compound & space group & theory & average volume per atom [Å^3/atom] & lab value \\
\hline
orthorhombic lead metastannate (PbSnO3) & Imma & DFT (r2SCAN) & 13.5 & PbSnO3 (Fd-3m): volume 15.39 Å³/atom (diffraction) \\
monoclinic SrCoSi2O6 & C2/c & DFT-PBEsol & 11.4 & - \\
tetragonal RbAgScF6 & I-4m2 & r2SCAN+rVV10 & 16.8 & - \\
orthorhombic Cs2SnI3Br3 & Fmm2 & r2SCAN+rVV10 & 39.5 & - \\